HSE06 run on NbIrSn (F-43m) finished: theoretical band gap = 1.29 eV
r2SCAN run on Li₂RuO₄ (Pc) finished: formation energy = -1.47 eV/atom
PBEsol+DMFT at 600 K with a fixed double counting run on CoNi₅Rh (Cm), double counting: fixed, kelvin: 600 finished: magnetic ions' share of the states at the poorer edge of the gap by DMFT, taken as 0 if there is no gap or a wide band sets it = 0.0 %
r2SCAN run on Zr2CrFeGe2 (P21/m) finished: net magnetic moment = 0.00 μB/atom
r²SCAN+rVV10 run on Sr2CrRuO6 (Fm-3m) finished: largest atomic moment = 2.12 μB, magnetisation = 0.00 T, lead of parallel spins over the best other order = -340 meV per magnetic atom
r2SCAN run on RbAg₃HgS₂ (P3̄m1) finished: density = 5.32 g/cm³, energy above competing phases = 59 meV/atom, cohesive energy = 2.64 eV/atom
r2SCAN run on Ag2ZnMnO4 (P2/m) finished: net magnetic moment = 0.00 μB/atom
PBE run on LuNi2Si2 (I4/mmm) finished: formation energy = -0.82 eV/atom
constrained RPA (on PBEsol's bands without spin) run on KMo₂N₂F₅ (I4/mmm) finished: repulsion U in the frontier d bands by constrained RPA = 4.5 eV, ratio U/W of the frontier d bands by constrained RPA = 2.79, ratio of the cost of moving an electron between two ions to its orbitals' spread by hopping = 2.96
r2SCAN run on KPt3IrO8 (R-3m) finished: bulk modulus = 53 GPa
PBEsol run on Pd₃H₂ (P3̄m1), element: H finished: mean binding energy of the H = 0.37 eV per atom, swelling with the H, against the emptied crystal = 11.1 %
r2SCAN run on KYMn₂Te₄ (Cm) finished: formation energy = -1.07 eV/atom
HSE06 run on KLuO2 (P63/mmc) finished: theoretical least direct gap = 5.42 eV
r²SCAN+rVV10 run on ZrBrCl (P-3m1) finished: volume = 23.2 Å³/atom
r2SCAN run on Y₂Fe₃Ni (R3̄m) finished: largest atomic moment = 2.67 μB, magnetisation = 0.74 T, size of the spin polarisation at Fermi level = 52 %, lead of parallel spins over the best other order = 73 meV per magnetic atom
r²SCAN+rVV10 run on Ge₃Mo₄S₁₁ (P3) finished: formation energy = -0.70 eV/atom
r²SCAN+rVV10 run on Ca₄MgSb₄ (Cmce) finished: density = 4.29 g/cm³, energy above competing phases = 57 meV/atom, cohesive energy = 3.45 eV/atom
HSE06 run on AgSbCl6 (R-3) finished: theoretical least direct gap = 2.21 eV
HSE06 run on LaTeBr (Pnma) finished: theoretical least direct gap = 1.35 eV
r2SCAN run on MgVO₃ (R3c) finished: density = 4.16 g/cm³, energy above competing phases = 52 meV/atom, cohesive energy = 5.74 eV/atom
r2SCAN run on W9O25Cl4 (P-1) finished: formation energy = -2.14 eV/atom
PBE run on LiRh (P-6m2) finished: net magnetic moment = 0.00 μB/atom
r2SCAN run on Th₃Fe₄Si₄ (I4/mmm), spin-paired calculation finished: formation energy = -0.50 eV/atom
a learned potential, Reuss's bound at 300 K, on a structure that the potential relaxed and DFT didn't run on TaPO₂N₂ (I4₁md) finished: Reuss bulk modulus at 300 K by a learned potential = 246.5 GPa
HSE06 run on CsGdZnTe3 (Cmcm) finished: theoretical band gap = 1.98 eV; vs measured: band gap 2.13 eV (single crystal, single-crystal optical absorption)
r²SCAN+U run on NiMnRh₂O₆ (R3) finished: shear modulus = 102 GPa, Young's modulus = 263 GPa
HSE06 run on Ge₂As (R3̄m) finished: theoretical band gap = 0.00 eV
r2SCAN run on La₂Cu₁₁Zn₆ (R3̄m) finished: density = 8.11 g/cm³, energy above competing phases = 32 meV/atom, cohesive energy = 3.30 eV/atom, states at Fermi level = 0.48 per eV per atom
r²SCAN+rVV10 run on Nb₂Co₂GaSb (I4̄2d) finished: density = 8.45 g/cm³, energy above competing phases = -12 meV/atom, cohesive energy = 5.29 eV/atom
HSE06 run on NaSmO₂ (Fd3̄m) (remark: 4f levels left out) finished: theoretical band gap = 5.33 eV
r2SCAN run on KBH4 (F-43m) finished: formation energy = -0.43 eV/atom; vs measured: formation enthalpy -227 kJ/mol (cubic, 298 K)
r²SCAN+rVV10 run on Ni(UO2)2(PO4)2·12H2O (P-1) (remark: the magnetic order is undecided) finished: net magnetic moment = 0.04 μB/atom